Relaxed structures from a DFT study of Pd on B's site in BP (F-43m)

They can include metastable forms and reference structures, such as a clean host or a free molecule. Learned potentials proposed many of the starting structures, and made any amorphous part.

A periodic cell (B63P64Pd, charge -1), relaxed in r2SCAN with forces of up to 0.13 eV/Å left:
128
Lattice="-9.0723 0 9.0723 0 9.0723 9.0723 -9.0723 9.0723 0" pbc="T T T"
P -3.404 3.402 3.402
P -5.673 5.671 3.4
P -7.941 7.942 3.401
P -10.205 10.21 3.403
B -2.271 2.267 4.538
B -4.54 4.537 4.538
B -11.34 6.808 4.532
B -6.809 6.808 4.535
B -9.075 9.075 4.537
B -6.806 11.343 4.537
P -5.676 3.399 5.673
P -7.94 5.67 5.67
P -3.402 5.672 5.671
P -10.208 7.941 5.671
P -5.67 7.939 5.669
P -12.481 10.205 5.669
P -7.939 10.206 5.671
P -10.206 12.476 5.668
B -11.341 4.539 6.803
B -6.81 4.536 6.808
B -9.075 6.805 6.803
B -4.537 6.807 6.806
B -11.344 9.074 6.804
B -6.806 9.072 6.804
B -13.618 11.335 6.811
B -9.073 11.341 6.803
B -4.537 11.342 6.804
B -11.34 13.607 6.806
B -6.803 13.604 6.8
P -7.944 3.4 7.942
P -10.208 5.672 7.939
P -5.671 5.671 7.939
P -12.478 7.939 7.938
P -7.94 7.938 7.938
P -3.401 7.941 7.939
P -14.76 10.196 7.941
P -10.208 10.207 7.937
P -5.671 10.207 7.937
P -12.478 12.473 7.939
P -7.94 12.473 7.938
P -10.203 14.744 7.933
Pd -18.059 9.06 9.007
B -6.794 2.29 9.083
B -9.076 4.537 9.074
B -4.535 4.542 9.075
B -11.344 6.806 9.072
B -6.806 6.806 9.073
B -13.616 9.072 9.072
B -9.074 9.073 9.072
B -4.537 9.074 9.071
B -11.343 11.34 9.072
B -6.805 11.341 9.071
B -9.074 13.609 9.07
B -11.352 15.864 9.076
P -10.211 3.406 10.21
P -12.481 5.67 10.204
P -7.941 5.671 10.205
P -14.756 7.937 10.198
P -10.209 7.937 10.206
P -5.671 7.941 10.205
P -12.478 10.204 10.204
P -7.939 10.208 10.206
P -3.403 10.21 10.203
P -14.728 12.49 10.204
P -10.206 12.474 10.204
P -5.669 12.476 10.203
P -12.481 14.734 10.203
P -7.936 14.744 10.199
P -10.306 16.927 10.307
P -16.916 10.357 10.365
B -11.343 4.543 11.34
B -6.806 4.54 11.339
B -13.614 6.811 11.335
B -9.074 6.806 11.341
B -4.533 6.809 11.337
B -11.342 9.073 11.339
B -6.806 9.073 11.34
B -13.607 11.342 11.339
B -9.074 11.34 11.34
B -4.54 11.34 11.339
B -11.34 13.608 11.338
B -6.809 13.608 11.337
B -15.857 9.085 11.369
B -18.141 11.391 11.389
B -9.076 15.863 11.351
B -11.363 18.14 11.362
P -10.206 5.67 12.477
P -12.477 7.939 12.474
P -7.939 7.939 12.475
P -14.728 10.205 12.489
P -10.207 10.204 12.475
P -5.671 10.205 12.477
P -17.019 12.497 12.496
P -12.475 12.475 12.472
P -7.94 12.473 12.475
P -14.742 14.745 12.47
P -10.205 14.733 12.48
P -12.482 17.019 12.481
B -9.067 4.532 13.6
B -11.339 6.81 13.609
B -6.803 6.802 13.603
B -13.609 9.075 13.608
B -9.074 9.071 13.611
B -11.341 11.341 13.604
B -6.812 11.335 13.613
B -13.609 13.61 13.606
B -9.075 13.613 13.605
B -13.6 18.139 13.597
P -10.202 7.935 14.75
P -12.489 10.204 14.727
P -14.744 12.472 14.743
P -10.206 12.489 14.726
P -17.019 14.711 14.712
P -12.472 14.744 14.741
P -14.717 17.014 14.714
P -7.942 10.197 14.753
B -18.131 15.813 15.819
B -15.836 18.123 15.83
B -11.367 9.082 15.855
B -9.081 11.361 15.861
B -13.607 15.874 15.872
P -16.837 16.8 16.821
P -10.35 10.341 16.912
P -12.493 12.493 17.017
P -14.717 14.713 17.015
B -11.38 11.382 18.137
B -13.602 13.603 18.136
B -15.83 15.819 18.125

A periodic cell (B63P64Pd, charge +1), relaxed in r2SCAN:
128
Lattice="-9.0723 0 9.0723 0 9.0723 9.0723 -9.0723 9.0723 0" pbc="T T T"
B -4.543 4.543 0.006
B -6.796 6.801 0.014
B -2.288 0.001 2.287
B -6.801 4.534 2.267
B -9.062 6.772 2.297
B -4.528 6.797 2.267
B -6.735 9.065 2.33
B -9.066 11.357 2.294
P -3.398 3.396 3.397
P -5.668 5.668 3.401
P -7.932 7.938 3.412
P -10.199 10.2 3.408
B -4.541 0.008 4.539
B -9.065 4.538 4.532
B -4.534 4.53 4.533
B -0.007 4.543 4.541
B -11.34 6.806 4.538
B -6.802 6.798 4.539
B -2.268 6.796 4.527
B -9.067 9.069 4.539
B -4.535 9.063 4.534
B -11.338 11.337 4.534
B -6.801 11.342 4.543
P -5.67 3.398 5.669
P -7.938 5.667 5.673
P -3.402 5.667 5.666
P -10.204 7.938 5.671
P -5.671 7.936 5.67
P -12.47 10.204 5.67
P -7.936 10.206 5.673
P -10.205 12.472 5.67
B -2.331 9.065 6.735
B -6.795 0.015 6.793
B -11.342 4.542 6.801
B -6.807 4.528 6.804
B -2.268 4.533 6.8
B -13.61 6.809 6.806
B -9.072 6.803 6.803
B -4.541 6.798 6.801
B -0.016 6.801 6.794
B -11.338 9.071 6.804
B -6.805 9.069 6.803
B -13.602 11.341 6.801
B -9.072 11.339 6.803
B -4.544 11.341 6.8
B -6.809 13.614 6.807
P -7.943 3.396 7.941
P -10.205 5.67 7.937
P -5.674 5.667 7.936
P -12.47 7.938 7.937
P -7.939 7.936 7.938
P -3.414 7.938 7.93
P -14.727 10.207 7.941
P -10.205 10.206 7.937
P -5.675 10.206 7.934
P -12.471 12.474 7.939
P -7.938 12.472 7.936
P -10.208 14.732 7.939
Pd -9.119 0.113 9.119
B -9.071 4.533 9.069
B -4.534 4.538 9.065
B -11.338 6.802 9.07
B -6.805 6.802 9.07
B -2.299 6.772 9.06
B -13.6 9.071 9.074
B -9.072 9.07 9.07
B -4.541 9.069 9.066
B -11.338 11.339 9.071
B -6.805 11.339 9.07
B -15.832 11.368 9.069
B -2.296 11.356 9.065
B -9.071 13.604 9.07
P -10.197 3.392 10.195
P -12.469 5.666 10.204
P -7.938 5.67 10.204
P -14.726 7.94 10.212
P -10.204 7.936 10.204
P -5.673 7.938 10.202
P -12.468 10.207 10.206
P -7.939 10.204 10.203
P -3.41 10.199 10.198
P -14.715 12.498 10.214
P -10.205 12.472 10.204
P -5.672 12.473 10.203
P -12.494 14.724 10.21
P -7.94 14.733 10.206
P -10.337 16.842 10.335
P -16.792 10.338 10.386
B -11.335 4.524 11.332
B -6.803 4.542 11.341
B -9.072 6.801 11.337
B -4.541 6.805 11.338
B -11.338 9.068 11.337
B -6.805 9.071 11.337
B -13.599 11.341 11.342
B -9.071 11.339 11.336
B -4.536 11.338 11.335
B -11.339 13.607 11.337
P -10.207 5.665 12.467
P -12.472 7.936 12.471
P -7.94 7.938 12.468
P -14.706 10.211 12.509
P -10.207 10.207 12.466
P -5.671 10.205 12.469
P -17.002 12.494 12.496
P -12.473 12.478 12.473
P -7.939 12.473 12.469
P -14.744 14.746 12.476
P -10.212 14.723 12.493
P -12.494 17.005 12.491
B -6.808 6.809 13.608
B -9.075 9.071 13.598
B -11.343 11.34 13.598
B -6.802 11.341 13.601
B -13.61 13.611 13.608
P -10.214 7.94 14.724
P -12.511 10.21 14.705
P -7.942 10.207 14.725
P -14.746 12.48 14.745
P -10.216 12.499 14.713
P -17.009 14.738 14.735
P -12.477 14.746 14.742
P -14.735 17.008 14.733
B -9.072 11.367 15.831
P -10.386 10.337 16.792
P -16.923 16.924 16.92
P -12.498 12.495 17
P -14.736 14.739 17.007

A periodic cell (B63P64Pd, atomic moments summing to 0.6 μB), relaxed in r2SCAN:
128
Lattice="-9.0723 0 9.0723 0 9.0723 9.0723 -9.0723 9.0723 0" pbc="T T T"
B -9.072 6.785 2.288
P -3.402 3.401 3.398
P -5.672 5.672 3.397
P -7.939 7.942 3.403
P -10.206 10.206 3.404
B -4.534 0.004 4.53
B -2.268 2.268 4.535
B -9.07 4.538 4.531
B -4.537 4.537 4.533
B -0.002 4.534 4.531
B -11.342 6.806 4.535
B -6.806 6.805 4.534
B -9.073 9.073 4.536
B -4.536 9.07 4.532
B -6.804 11.341 4.537
P -5.672 3.401 5.668
P -7.939 5.67 5.668
P -3.402 5.672 5.667
P -10.206 7.938 5.669
P -5.672 7.939 5.667
P -12.474 10.207 5.668
P -7.939 10.207 5.669
P -10.207 12.475 5.668
B -4.536 2.268 6.802
B -6.808 4.532 6.803
B -2.267 4.538 6.803
B -13.604 6.805 6.798
B -9.072 6.803 6.802
B -4.54 6.804 6.801
B -11.34 9.072 6.801
B -6.806 9.073 6.801
B -9.073 11.341 6.802
B -4.541 11.34 6.799
P -7.944 3.398 7.938
P -10.207 5.67 7.935
P -5.673 5.669 7.935
P -12.472 7.938 7.935
P -7.939 7.938 7.935
P -3.408 7.941 7.933
P -14.74 10.203 7.934
P -10.207 10.207 7.935
P -5.673 10.207 7.935
P -12.473 12.475 7.935
P -7.939 12.474 7.934
P -10.202 14.745 7.934
B -9.073 4.535 9.069
B -4.536 4.537 9.065
B -11.34 6.803 9.069
B -6.806 6.803 9.068
B -2.293 6.785 9.067
Pd -18.124 9.07 9.055
B -13.607 9.072 9.068
B -9.073 9.073 9.069
B -4.541 9.072 9.068
B -11.34 11.341 9.069
B -6.806 11.341 9.068
B -15.85 11.362 9.071
B -9.073 13.609 9.067
P -10.204 3.399 10.199
P -12.474 5.668 10.202
P -7.939 5.67 10.202
P -14.739 7.94 10.201
P -10.207 7.938 10.202
P -5.673 7.938 10.201
P -12.473 10.206 10.201
P -7.938 10.207 10.202
P -3.409 10.206 10.2
P -14.724 12.492 10.207
P -10.206 12.475 10.201
P -5.672 12.476 10.201
P -12.492 14.728 10.205
P -7.94 14.745 10.197
P -10.352 16.891 10.346
P -16.864 10.342 10.363
B -11.339 4.533 11.334
B -6.805 4.539 11.337
B -13.608 6.804 11.335
B -9.073 6.803 11.335
B -4.54 6.806 11.336
B -11.34 9.072 11.335
B -6.805 9.072 11.336
B -13.603 11.34 11.337
B -9.072 11.341 11.335
B -4.539 11.341 11.335
B -11.34 13.608 11.335
B -6.807 13.612 11.334
B -15.837 9.073 11.377
B -2.307 9.073 11.373
B -18.14 11.372 11.373
P -10.206 5.668 12.469
P -12.475 7.938 12.469
P -7.939 7.938 12.467
P -14.719 10.209 12.493
P -10.206 10.206 12.467
P -5.672 10.207 12.47
P -17.01 12.494 12.492
P -12.473 12.476 12.469
P -7.939 12.476 12.468
P -14.743 14.743 12.469
P -10.21 14.729 12.487
P -12.497 17.011 12.492
B -11.34 6.804 13.601
B -6.803 6.804 13.599
B -9.073 9.072 13.601
B -11.342 11.34 13.598
B -6.806 11.341 13.603
B -13.608 13.609 13.603
P -10.206 7.938 14.733
P -12.497 10.208 14.715
P -7.939 10.203 14.734
P -14.743 12.476 14.739
P -10.212 12.492 14.718
P -17.01 14.721 14.714
P -12.474 14.743 14.739
P -14.718 17.01 14.712
B -9.067 6.769 15.831
B -11.38 9.072 15.831
B -6.761 9.07 15.828
B -9.075 11.36 15.845
B -15.877 13.607 15.872
B -11.341 13.611 15.872
P -16.848 16.857 16.839
P -10.364 10.336 16.86
P -12.496 12.493 17.004
P -14.72 14.722 17.005
B -11.376 11.369 18.134
B -13.607 13.607 18.141
B -15.838 15.843 18.134

A periodic cell (B63P64Pd, charge +2, atomic moments summing to 0.6 μB), relaxed in r2SCAN with forces of up to 0.12 eV/Å left:
128
Lattice="-9.0723 0 9.0723 0 9.0723 9.0723 -9.0723 9.0723 0" pbc="T T T"
Pd -0.014 0.014 0.001
B -2.299 2.3 0.009
B -4.538 4.539 0.009
B -6.777 6.774 0.01
B -2.296 0.007 2.29
B -0.012 2.297 2.29
B -9.059 6.769 2.291
B -6.776 9.059 2.288
P -3.402 3.402 3.397
P -5.67 5.669 3.397
P -7.941 7.939 3.409
P -10.203 10.201 3.406
B -4.537 0.011 4.532
B -6.801 2.27 4.531
B -2.27 2.269 4.529
B -9.06 4.538 4.53
B -4.536 4.537 4.532
B -0.013 4.538 4.533
B -11.34 6.806 4.538
B -6.803 6.803 4.532
B -2.271 6.802 4.53
B -9.072 9.072 4.537
B -4.536 9.06 4.531
B -6.807 11.34 4.538
P -5.67 3.402 5.667
P -7.938 5.673 5.667
P -3.402 5.669 5.667
P -10.205 7.939 5.672
P -5.673 7.937 5.668
P -12.472 10.207 5.667
P -7.94 10.205 5.671
P -10.207 12.471 5.665
B -6.777 0.009 6.776
B -9.057 2.299 6.769
B -4.534 2.27 6.796
B -11.339 4.543 6.802
B -6.801 4.541 6.796
B -2.271 4.531 6.796
B -13.603 6.807 6.801
B -9.07 6.806 6.801
B -4.539 6.803 6.797
B -0.014 6.775 6.777
B -11.34 9.075 6.8
B -6.805 9.072 6.8
B -2.295 9.059 6.774
B -9.074 11.341 6.799
B -4.543 11.34 6.803
B -6.806 13.603 6.801
P -7.938 3.419 7.936
P -10.205 5.676 7.935
P -5.671 5.672 7.934
P -12.468 7.938 7.935
P -7.939 7.94 7.935
P -3.416 7.936 7.937
P -14.728 10.205 7.936
P -10.205 10.206 7.934
P -5.676 10.204 7.935
P -12.473 12.471 7.934
P -7.939 12.468 7.934
P -10.207 14.725 7.935
B -6.769 2.301 9.055
B -9.071 4.543 9.067
B -4.536 4.537 9.056
B -11.339 6.805 9.07
B -6.805 6.805 9.066
B -2.3 6.767 9.056
B -13.601 9.073 9.067
B -9.073 9.074 9.068
B -4.543 9.071 9.068
B -11.34 11.34 9.066
B -6.805 11.34 9.069
B -9.073 13.6 9.067
P -10.204 3.419 10.2
P -12.473 5.672 10.202
P -7.939 5.676 10.201
P -14.726 7.938 10.199
P -10.205 7.939 10.201
P -5.676 7.938 10.201
P -12.468 10.205 10.201
P -7.939 10.205 10.202
P -3.415 10.202 10.199
P -14.717 12.499 10.212
P -10.205 12.467 10.201
P -5.671 12.471 10.203
P -12.498 14.718 10.214
P -7.938 14.724 10.201
P -16.845 10.369 10.353
P -10.362 16.843 10.352
B -11.343 4.54 11.339
B -6.805 4.542 11.334
B -13.605 6.802 11.339
B -9.074 6.805 11.335
B -4.542 6.805 11.335
B -11.339 9.072 11.335
B -6.805 9.074 11.336
B -13.602 11.341 11.333
B -9.071 11.339 11.335
B -4.537 11.342 11.339
B -11.34 13.601 11.334
B -6.801 13.603 11.34
P -10.206 5.673 12.469
P -12.471 7.938 12.468
P -7.939 7.938 12.465
P -14.721 10.221 12.491
P -10.205 10.204 12.465
P -5.672 10.206 12.469
P -16.999 12.498 12.493
P -12.474 12.473 12.47
P -7.938 12.47 12.469
P -14.742 14.742 12.472
P -10.221 14.719 12.492
P -12.498 16.999 12.493
B -6.805 6.806 13.6
B -9.072 9.072 13.597
B -11.338 11.34 13.598
B -13.608 13.607 13.604
P -10.203 7.938 14.724
P -12.496 10.22 14.717
P -7.939 10.202 14.725
P -14.742 12.474 14.739
P -10.218 12.499 14.714
P -16.998 14.721 14.718
P -12.475 14.742 14.739
P -14.721 17 14.718
P -10.366 10.373 16.843
P -16.864 16.861 16.865
P -12.5 12.5 16.996
P -14.721 14.721 16.993

A periodic cell (B26P27Pd, charge +2, net moment 1 μB), relaxed in HSE06:
54
Lattice="-6.8043 0 6.8043 0 6.8043 6.8043 -6.8043 6.8043 0" pbc="T T T"
B -2.307 2.31 0.023
B -4.496 4.496 0.023
B -2.282 0.026 2.277
B -4.538 2.267 2.286
B -0.019 2.287 2.278
B -6.784 4.52 2.278
B -2.265 4.54 2.286
B -4.521 6.78 2.276
P -3.401 3.403 3.405
P -5.678 5.677 3.405
P -7.93 7.934 3.405
B -4.521 0.018 4.534
B -6.794 2.289 4.531
B -9.069 4.538 4.548
B -4.539 4.541 4.535
B -6.804 6.805 4.541
B -2.282 6.789 4.534
B -9.068 9.07 4.535
B -4.538 9.073 4.547
B -6.814 11.322 4.531
P -5.679 3.424 5.667
P -7.935 5.675 5.669
P -3.422 5.68 5.668
P -10.185 7.931 5.668
P -5.673 7.936 5.669
P -7.928 10.187 5.667
B -4.519 2.287 6.763
B -6.806 4.547 6.811
B -2.284 4.52 6.763
B -9.065 6.802 6.812
B -4.542 6.809 6.812
B -6.801 9.064 6.811
P -7.94 3.422 7.933
P -10.189 5.666 7.933
P -5.675 5.678 7.937
P -7.933 7.932 7.937
P -3.418 7.945 7.933
P -5.667 10.189 7.933
P -10.206 10.208 7.96
P -12.34 8.078 8.068
P -8.072 12.337 8.068
B -4.543 4.544 9.074
B -6.804 6.805 9.081
B -9.064 9.067 9.074
P -7.928 5.677 10.208
P -5.679 7.933 10.208
P -10.206 7.956 10.207
P -12.462 10.205 10.205
P -7.95 10.21 10.205
P -10.205 12.459 10.207
P -8.128 8.137 12.354
P -12.283 12.278 12.354
P -10.206 10.207 12.474
Pd -6.804 6.805 13.542

A periodic cell (B26P27Pd, charge +1), relaxed in HSE06:
54
Lattice="-6.8043 0 6.8043 0 6.8043 6.8043 -6.8043 6.8043 0" pbc="T T T"
B -2.348 2.351 0.057
B -4.456 4.456 0.058
B -2.261 0.015 2.257
B -4.548 2.256 2.318
B -0.011 2.266 2.258
B -6.792 4.541 2.257
B -2.255 4.55 2.319
B -4.543 6.791 2.256
P -3.402 3.404 3.421
P -5.676 5.676 3.399
P -7.931 7.934 3.398
B -6.833 2.314 4.54
B -9.066 4.543 4.542
B -4.543 4.546 4.545
B -11.307 6.784 4.546
B -6.804 6.805 4.541
B -2.301 6.828 4.546
B -9.064 9.065 4.543
B -4.541 9.068 4.543
B -6.775 11.296 4.54
P -5.687 3.424 5.669
P -7.935 5.675 5.67
P -3.419 5.687 5.671
P -10.188 7.924 5.67
P -5.672 7.934 5.67
P -7.921 10.186 5.669
B -4.534 2.273 6.764
B -2.269 4.533 6.764
B -6.809 4.551 6.822
B -9.061 6.8 6.822
B -4.546 6.811 6.822
B -6.798 9.06 6.821
P -7.946 3.43 7.95
P -10.205 10.207 7.941
P -10.181 5.662 7.951
P -5.675 5.679 7.95
P -7.931 7.933 7.95
P -3.425 7.948 7.95
P -12.411 8.008 7.994
P -5.661 10.18 7.951
P -8.001 12.407 7.995
B -4.536 4.536 9.072
B -6.803 6.805 9.103
B -9.071 9.075 9.073
P -7.918 5.687 10.249
P -10.222 7.947 10.19
P -5.69 7.925 10.249
P -12.469 10.186 10.185
P -7.942 10.23 10.185
P -10.191 12.467 10.191
P -8.191 8.208 12.411
P -12.221 12.208 12.411
P -10.206 10.209 12.47
Pd -6.803 6.807 13.311

A periodic cell (B26P27Pd, net moment 1 μB), relaxed in HSE06 with forces of up to 0.14 eV/Å left:
54
Lattice="-6.8043 0 6.8043 0 6.8043 6.8043 -6.8043 6.8043 0" pbc="T T T"
B -2.315 2.329 0.031
B -4.479 4.486 0.03
B -4.538 2.265 2.298
B -6.791 4.543 2.282
B -2.256 4.551 2.298
B -9.061 6.818 2.28
B -4.537 6.803 2.281
B -6.808 9.078 2.283
P -3.397 3.408 3.418
P -5.669 5.679 3.415
P -7.93 7.941 3.415
B -6.818 2.315 4.524
B -11.301 6.796 4.527
B -2.298 6.824 4.527
B -6.781 11.305 4.525
B -9.066 4.543 4.552
B -4.533 4.545 4.558
B -6.799 6.81 4.557
B -9.065 9.076 4.558
B -4.533 9.077 4.552
P -5.679 3.415 5.676
P -7.935 5.676 5.679
P -3.401 5.689 5.677
P -10.197 7.932 5.678
P -5.665 7.944 5.68
P -7.919 10.206 5.676
B -4.543 2.266 6.793
B -6.803 4.547 6.826
B -2.251 4.551 6.792
B -9.066 6.806 6.826
B -4.533 6.815 6.826
B -6.796 9.073 6.826
P -7.94 3.414 7.948
P -10.2 5.67 7.948
P -3.4 7.951 7.948
P -10.201 10.213 7.95
P -5.659 10.206 7.948
P -5.668 5.681 7.951
P -7.93 7.94 7.952
P -12.426 7.998 8.037
P -7.978 12.427 8.036
B -6.8 6.81 9.1
B -9.066 9.078 9.083
B -11.338 11.346 9.084
P -7.926 5.681 10.235
P -10.213 7.944 10.202
P -5.673 7.939 10.234
P -12.472 10.196 10.2
P -7.931 10.228 10.2
P -10.189 12.48 10.202
P -8.16 8.184 12.353
P -12.243 12.24 12.353
P -10.201 10.211 12.489
Pd -6.8 6.811 13.374

A periodic cell (B26P27Pd, charge +3), relaxed in HSE06 with forces of up to 0.22 eV/Å left:
54
Lattice="-6.8043 0 6.8043 0 6.8043 6.8043 -6.8043 6.8043 0" pbc="T T T"
B -4.521 4.52 0
Pd -6.805 6.805 0.072
B -2.296 0.038 2.286
B -4.531 2.273 2.259
B -0.027 2.299 2.288
B -6.776 4.504 2.289
B -2.272 4.529 2.259
B -4.506 6.765 2.286
P -3.401 3.401 3.388
P -5.678 5.674 3.408
P -7.928 7.934 3.408
B -4.534 0.047 4.523
B -6.764 2.268 4.524
B -2.267 2.27 4.523
B -9.072 4.534 4.548
B -4.534 4.534 4.523
B -0.039 4.534 4.524
B -6.803 6.804 4.537
B -2.269 6.756 4.522
B -4.537 9.074 4.548
P -5.675 3.425 5.66
P -7.934 5.673 5.663
P -3.428 5.673 5.661
P -10.179 7.934 5.66
P -5.673 7.934 5.663
P -7.932 10.183 5.66
B -4.51 2.293 6.749
B -2.293 4.51 6.749
B -9.086 2.283 6.804
B -6.805 4.543 6.8
B -9.066 6.802 6.8
B -4.541 6.806 6.8
B -6.802 9.065 6.8
P -7.937 3.416 7.917
P -10.19 5.667 7.915
P -5.674 5.675 7.922
P -7.933 7.932 7.922
P -3.417 7.94 7.915
P -5.671 10.191 7.917
P -10.205 10.206 7.972
P -12.28 8.133 8.113
P -8.132 12.278 8.115
B -4.549 4.548 9.07
B -6.803 6.804 9.059
B -9.058 9.059 9.071
P -7.935 5.669 10.169
P -5.672 7.938 10.17
P -10.198 7.963 10.211
P -12.453 10.218 10.213
P -7.959 10.194 10.213
P -10.214 12.449 10.211
P -8.084 8.08 12.311
P -12.33 12.332 12.314
P -10.206 10.206 12.469

A periodic cell (B26P27Pd, charge -3), relaxed in HSE06 with forces of up to 0.12 eV/Å left:
54
Lattice="-6.8043 0 6.8043 0 6.8043 6.8043 -6.8043 6.8043 0" pbc="T T T"
B -6.808 4.507 2.311
B -9.095 6.796 2.316
P -3.407 3.398 3.391
P -5.671 5.673 3.381
P -7.934 7.94 3.381
B -6.825 2.312 4.511
B -9.073 4.534 4.545
B -4.542 4.542 4.543
B -6.804 6.804 4.537
B -9.073 9.063 4.544
P -5.676 3.394 5.657
P -7.942 5.667 5.668
P -3.371 5.663 5.651
P -10.226 7.929 5.659
P -5.666 7.938 5.66
P -7.946 10.221 5.653
Pd -0.191 6.657 6.679
B -6.798 4.54 6.808
B -9.075 6.808 6.807
B -4.517 6.8 6.8
B -11.378 9.043 6.825
B -6.806 9.082 6.801
B -9.114 11.289 6.82
P -7.933 3.39 7.927
P -10.224 5.674 7.926
P -5.662 5.674 7.934
P -7.938 7.942 7.934
P -3.366 7.935 7.926
P -10.246 10.166 7.901
P -5.672 10.23 7.926
P -12.499 7.931 7.965
P -8.116 12.282 8.149
B -9.067 4.544 9.068
B -11.358 6.826 9.065
B -6.807 6.801 9.082
B -13.588 9.068 9.068
B -9.077 9.073 9.076
B -4.547 9.056 9.057
B -11.336 11.338 9.076
P -7.944 5.663 10.217
P -10.213 7.918 10.181
P -5.671 7.937 10.214
P -12.49 10.206 10.184
P -7.92 10.206 10.203
P -10.207 12.496 10.21
B -9.086 6.842 11.314
B -11.339 9.072 11.333
B -13.573 11.317 11.317
B -11.316 13.573 11.322
P -8.085 8.127 12.316
P -12.332 12.33 12.343
P -10.211 10.206 12.481
B -9.086 9.104 13.587
B -11.321 11.324 13.584

A periodic cell (B26P27Pd, charge -2, net moment 1 μB), relaxed in HSE06 with forces of up to 0.18 eV/Å left:
54
Lattice="-6.8043 0 6.8043 0 6.8043 6.8043 -6.8043 6.8043 0" pbc="T T T"
B -4.548 6.811 2.282
B -6.802 9.067 2.283
P -3.41 3.395 3.395
P -5.681 5.665 3.391
P -7.946 7.929 3.391
B -4.546 4.531 4.546
B -6.813 6.797 4.543
B -9.08 9.062 4.547
B -4.542 9.068 4.543
B -6.789 11.295 4.505
P -5.684 3.385 5.664
P -7.95 5.661 5.668
P -3.397 5.667 5.665
P -10.229 7.926 5.665
P -5.676 7.932 5.667
P -7.943 10.21 5.664
B -6.813 4.526 6.81
B -9.086 6.797 6.81
B -4.538 6.798 6.81
B -11.351 9.068 6.823
B -6.813 9.069 6.809
B -9.082 11.328 6.824
B -4.523 11.306 6.79
P -7.947 3.378 7.929
P -10.237 5.664 7.928
P -5.677 5.663 7.937
P -7.948 7.932 7.938
P -3.39 7.93 7.929
P -10.216 10.198 7.925
P -5.68 10.216 7.93
P -12.441 7.986 8.028
P -7.995 12.407 8.035
B -9.075 4.538 9.066
B -6.813 6.796 9.082
B -9.081 9.066 9.082
B -4.551 9.057 9.067
B -11.349 11.332 9.082
B -6.824 11.329 9.09
B -9.08 13.587 9.088
P -7.949 5.662 10.216
P -10.228 7.915 10.192
P -5.678 7.931 10.215
P -12.5 10.188 10.194
P -7.929 10.209 10.195
P -10.204 12.485 10.193
B -9.116 6.823 11.308
B -6.836 9.103 11.31
B -9.083 11.331 11.346
B -11.314 13.576 11.308
P -8.127 8.123 12.305
P -12.302 12.277 12.305
P -10.215 10.2 12.492
Pd -6.822 6.79 13.428
B -9.104 9.091 13.594

A periodic cell (B26P27Pd, charge -1, net moment 2 μB), relaxed in HSE06 with forces of up to 0.14 eV/Å left:
54
Lattice="-6.8043 0 6.8043 0 6.8043 6.8043 -6.8043 6.8043 0" pbc="T T T"
B -2.317 2.322 0.023
B -4.486 4.485 0.023
B -4.546 2.258 2.292
B -6.809 4.535 2.275
B -2.257 4.549 2.292
B -9.069 6.8 2.275
B -4.538 6.811 2.275
P -3.401 3.403 3.409
P -5.676 5.676 3.392
P -7.932 7.935 3.392
B -6.829 2.311 4.533
B -9.069 4.539 4.548
B -4.541 4.544 4.545
B -11.305 6.78 4.532
B -6.804 6.806 4.545
B -2.302 6.83 4.532
B -9.066 9.066 4.545
B -4.538 9.071 4.548
B -6.779 11.3 4.532
P -5.675 3.409 5.67
P -7.937 5.673 5.674
P -3.402 5.676 5.671
P -10.205 7.934 5.671
P -5.67 7.938 5.674
P -7.932 10.202 5.67
B -4.523 2.287 6.808
B -6.804 4.542 6.821
B -9.07 6.804 6.82
B -4.537 6.806 6.82
B -6.803 9.069 6.821
B -9.084 11.324 6.808
P -7.94 3.405 7.944
P -10.207 5.668 7.944
P -3.4 7.942 7.944
P -10.206 10.208 7.929
P -5.667 10.205 7.944
P -5.671 5.674 7.952
P -7.937 7.937 7.952
P -12.407 8.015 8.01
P -8.004 12.4 8.011
B -6.804 6.805 9.101
B -13.603 9.076 9.08
B -9.074 9.076 9.085
B -11.337 11.339 9.085
P -7.931 5.676 10.24
P -10.22 7.93 10.198
P -5.676 7.934 10.24
P -12.483 10.193 10.197
P -7.929 10.222 10.197
P -10.192 12.485 10.198
P -8.154 8.167 12.355
P -12.258 12.248 12.355
P -10.206 10.207 12.484
Pd -6.804 6.805 13.376

A periodic cell (B26P27Pd, charge -1), relaxed in HSE06 with forces of up to 0.11 eV/Å left:
54
Lattice="-6.8043 0 6.8043 0 6.8043 6.8043 -6.8043 6.8043 0" pbc="T T T"
B -4.536 2.264 2.272
B -6.796 4.532 2.305
B -9.066 6.807 2.3
B -4.541 6.804 2.3
B -6.811 9.079 2.305
P -3.401 3.403 3.408
P -5.668 5.67 3.426
P -7.94 7.941 3.426
B -9.074 4.535 4.548
B -4.534 9.076 4.548
B -4.529 4.534 4.566
B -6.804 6.805 4.564
B -9.078 9.077 4.566
P -5.683 3.394 5.671
P -7.943 5.668 5.679
P -3.387 5.685 5.673
P -10.221 7.925 5.673
P -5.664 7.943 5.679
P -7.924 10.217 5.671
B -6.806 4.534 6.819
B -9.08 6.802 6.819
B -4.527 6.809 6.819
B -11.374 9.045 6.812
B -6.801 9.077 6.819
B -9.038 11.37 6.812
P -7.942 3.391 7.936
P -10.226 5.668 7.934
P -5.668 5.672 7.94
P -7.939 7.939 7.94
P -3.381 7.943 7.935
P -10.206 10.207 7.944
P -5.665 10.219 7.936
P -12.459 7.973 8.081
P -7.952 12.442 8.081
B -9.072 4.543 9.076
B -6.804 6.805 9.082
B -9.07 9.072 9.082
B -11.342 11.343 9.082
P -7.939 5.671 10.21
P -10.217 7.931 10.198
P -5.668 7.94 10.21
P -12.484 10.196 10.198
P -7.928 10.219 10.198
P -10.195 12.484 10.198
B -9.107 6.824 11.303
B -6.82 9.114 11.3
B -13.592 11.301 11.3
B -11.305 13.591 11.303
P -8.121 8.14 12.302
P -12.291 12.275 12.302
P -10.206 10.207 12.496
Pd -6.804 6.805 13.448
B -9.096 9.104 13.598
B -11.316 11.311 13.598
